Calculations on WMoSi₄ [Cmmm] with PBE (remark: without LO-TO splitting) yield a top optical phonon of 429 cm-1.
Calculations on Y₂Sc₂InN₅ [I4mm] with MACE-MPA-0+D3(BJ) (machine-learned potential) (remark: without LO-TO splitting) yield a top optical phonon of 627 cm-1.
With PET-OMat-S (machine-learned potential), we obtain for ZrTiN [Pmn2₁] (remark: without LO-TO splitting) a top optical phonon of 537 cm-1.
With PET-MAD-S 1.6+D3(BJ) (machine-learned potential), we obtain for MoSeTe [Pmn2₁] (remark: without LO-TO splitting) a top optical phonon of 305 cm-1.
Calculations on Sc3In2AlN6 [C2/m] with PBE (remark: without LO-TO splitting) yield a top optical phonon of 630 cm-1.
With rVV10, we obtain for BiSbSe₂Te [R3m] (remark: without LO-TO splitting) a top optical phonon of 169 cm-1. In experiments on it, the highest zone-centre phonon is 186.6 cm⁻¹ (5 K, polarised Raman scattering).
Calculations on InGaSSe [R3m] with LDA (remark: without LO-TO splitting) yield a top optical phonon of 311 cm-1.
Calculations on ZrMoIr2Si2 [Pmc21] with MACE-MPA-0 (machine-learned potential) (remark: without LO-TO splitting) yield a top optical phonon of 398 cm-1.
Calculations on Ga₂TeSe [P3m1] with PBE+D3(BJ) (remark: without LO-TO splitting) yield a top optical phonon of 288 cm-1.
With PET-OMat-S (machine-learned potential), we obtain for In₃GaAlSb₅ [R3m] (remark: without LO-TO splitting) a top optical phonon of 298 cm-1.
With PET-MAD-S 1.6+D3(BJ) (machine-learned potential), we obtain for In₂GaSe₃ [P1] (remark: without LO-TO splitting) a top optical phonon of 262 cm-1.
With PET-OMAD-S (machine-learned potential), we obtain for HfTi3N2 [Amm2] (remark: without LO-TO splitting) a top optical phonon of 620 cm-1.
With PBE+D3(BJ), we obtain for HfZrS₃Se [Pm] (remark: without LO-TO splitting) a top optical phonon of 317 cm-1.
Calculations on ZrSnS4 [P2/m] with MACE-MPA-0+D3(BJ) (machine-learned potential) (remark: without LO-TO splitting) yield a top optical phonon of 323 cm-1.
With PET-MAD-S 1.6 (machine-learned potential), we obtain for Zr₄TiC₅ [C2/m] (remark: without LO-TO splitting) a top optical phonon of 655 cm-1.
With rVV10, we obtain for a 2D sheet of C [R-3m] (2 layers) (remark: without LO-TO splitting) a top optical phonon of 1552 cm-1.